First-principles data

crystal; space group; system; functional; remark; result; measured
chalcopyrite CuGaTe2; -; -; LAK; -; theoretical minimum direct energy gap 1.001 eV; band gap = 1.24 eV (chalcopyrite, direct)
Ge1 Mg2 N4 Sn1; Pc; +2% biaxial strain in the (001) plane; HSE06@PBE; -; theoretical band gap 2.86 eV; -
Mn1 Ni9 Pt2; P4/mmm; -; GGA-PBEsol; -; "D(E) averaged from about 0.4 eV below to about 0.4 eV above EF 1.346 states/eV per atom; DOS spin polarization near EF -34.71 %; largest atomic spin magnetic moment 3.184 μ_B"; -
cinnabar (HgS); P3221; -0.75% biaxial strain in the (10-10) plane; PBE+D3(BJ); without LO-TO splitting; maximum zone-center phonon frequency (no LO-TO splitting) 321 cm-1; unstrained HgS (P3121): highest zone-centre phonon = 342 cm⁻¹ (Raman and infrared spectroscopy)
Ge1 O4 Si1; Cmmm; -2.25% biaxial strain in the (001) plane, other dimensions held; PET-MAD-S 1.6+D3(BJ) (machine-learned potential); -; "energy difference ΔE with respect to the unstrained lattice 16.77 meV/atom; average in-plane normal stress (+ tensile, − compressive) -15.06 GPa"; -
S3 Sn1 Sr1; P63mc; -; GGA-PBE; -; formation energy per atom -0.90 eV/atom; -
Ge1 Si3 Ta1 Ti1; C222; -; PET-OMat-S (machine-learned potential); -; bulk modulus B 152 GPa; -
Au1 Ni2; I4/mmm; spins alternating (100) planes; LAK; doubtful; D(E) averaged from about 0.4 eV below to about 0.4 eV above EF 0.930 states/eV per atom; -
Ag2 Nb1 O6 Ta1; R3; -1% biaxial strain in the (0001) plane; MACE-MPA-0 (machine-learned potential); -; "energy difference ΔE with respect to the unstrained lattice 1.876 meV/atom; average in-plane normal stress (+ tensile, − compressive) -2.428 GPa"; -
Al2 Ga3 In1 P6; P3m1; -; HSE06@PBE; -; theoretical minimum direct energy gap 2.057 eV; -
Ni1 Zn4; Im-3m; -; PET-OMat-S (machine-learned potential); -; "longitudinal sound velocity vl (polycrystalline) 4.319 km s⁻¹; S-wave velocity of the polycrystalline material 2.398 km s⁻¹; Debye temperature from elastic constants 309.2 K"; -
C2 Ge1 O6; C222; -; r²SCAN; -; electron band mass 0.67 m₀; -
Bi1 Na1 O6 Ti2; P4mm; -; r²SCAN; doubtful; hole effective mass (harmonic mean over directions) 1.508 m₀; -
Hg1 Se3 Zn2; Immm; at 2.5 GPa; GGA-PBEsol; -; average volume per atom 19.3 A^3/atom; -
A15 V3Ga; Pm-3n; +1.12% shear strain between [110] and [001]; GGA-PBEsol; -; "mean NN distance 2.431 Å; shortest V–X distance (X in the first shell) 2.361 Å; longest center-to-vertex distance in the V coordination polyhedron 2.923 Å"; -
Sc2Y3AlN6; P2/m; on the lattice of Sc2In3AlN6; GGA-PBE; doubtful: the gap is so narrow that the bands may be crossed or inverted; theoretical minimum direct energy gap 0.070 eV; -
Ag5 Ti3; P4/mmm; -; GGA-PBE; doubtful; average volume per atom 17.5 A^3/atom; -
YInN2; P4/mmm; -2% uniaxial strain along [110]; PW91; doubtful; D(E) averaged from about 0.2 eV below to about 0.2 eV above EF 0.028 states/eV per atom; -
CoCu; Pm-3m; -; LDA; -; net magnetic moment μ 0.70 μB/atom; -
Cr1 O4 Ta1; Cmmm; -; RPBE; -; theoretical band gap 0.00 eV; Cr1 O4 Ta1 (alloy, P42/mnm): band gap = 2.82 eV (UV-vis diffuse reflectance)
Hf1 O4 Zr1; Cmmm; -; HSE06@PBE; -; theoretical minimum direct energy gap 5.610 eV; -
Ge1 Li6 S8 W1; P-42m; -; RPBE; -; average volume per atom 29.5 A^3/atom; -
Mg1 Nb2 O6; Cmmm; -; MACE-MPA-0 (machine-learned potential); -; average volume per atom 12.0 A^3/atom; Mg1 Nb2 O6 (Pbcn): volume = 11.31 Å³/atom (diffraction)
Co2 Ge1 Pt2 Si3; Pm; -; SevenNet-l3i5 (machine-learned potential); -; "Hill-averaged shear modulus GH 46.71 GPa; VRH Young's modulus 128.0 GPa"; -
fcc Pt; -; at 15 GPa; rSCAN; -; "D(E) averaged from about 0.2 eV below to about 0.2 eV above EF 1.648 states/eV per atom; average vF 4.492 10⁵ m/s"; -
F8 Li2 Ni3; R-3m; -; LDA; -; largest atomic spin magnetic moment 1.656 μ_B; -
Bi4 Se3 Te3; -; two-dimensional crystal, +0.75% biaxial strain in its plane; GGA-PBE; -; electron band mass 0.10 m₀; -
Fe1 Ni2 Pt3; P2/m; -1.6% biaxial strain in the (001) plane; GGA-PBEsol; -; "longest center-to-vertex distance in the Pt coordination polyhedron 2.726 Å; εzz (z normal to the (001) plane) 1.307 %"; -
Ge1 Si1 Ta6; Pm-3; -; MACE-MPA-0 (machine-learned potential); -; "longitudinal sound velocity vl (polycrystalline) 5.020 km s⁻¹; S-wave velocity of the polycrystalline material 2.615 km s⁻¹; Debye temperature from elastic constants 342.7 K"; -
Rb3VO3F2; Fmm2; -; PBE+U; -; formation energy per atom -2.62 eV/atom; -
Ni1 Pt1 Te2; P-3m1; -; GGA-PBE; -; "a 4.163 Å; cell parameter along the c axis 5.421 Å; mass density 10.39 g/cm3; mean NN distance 2.713 Å; shortest Te–X distance (X in the first shell) 2.716 Å; longest center-to-vertex distance in the Te coordination polyhedron 2.804 Å"; -
CdPbSeTe; P3m1; -; HSE; -; theoretical minimum direct energy gap 1.651 eV; -